We ran rev-vdW-DF2 on orthorhombic GeS2 [Fdd2] and found that its unit-cell edge length a is 11.835 angstrom, its b lattice parameter is 22.638 angstrom and its lattice parameter c is 6.865 angstrom. In the lab, it shows a = 11.66, b = 22.34, c = 6.86 Å (diffraction, on the paper's own axes).
We ran vdW-DF-cx on Cs2ZnGe3S8 [P21/c] (remark: it relaxed far from the starting structure) and found that its unit-cell edge length a is 7.243 angstrom, its b lattice parameter is 16.940 angstrom, its lattice parameter c is 14.933 angstrom and its β is 124.66 deg.
When Bi6Cu3S10I [Pnma] is calculated with r²SCAN+D3, the unit-cell edge length a is 17.428 angstrom, the b lattice parameter is 3.975 angstrom and the lattice parameter c is 27.225 angstrom. Measurements on it find a = 17.476, b = 4.008, c = 27.391 Å (296 K, diffraction, on the paper's own axes).
We ran DFT-r2SCAN on InF3 [R-3c] and found that its unit-cell edge length a is 5.326 angstrom and its lattice parameter c is 14.576 angstrom. In the lab, it shows a = 5.41, c = 14.377 Å (diffraction).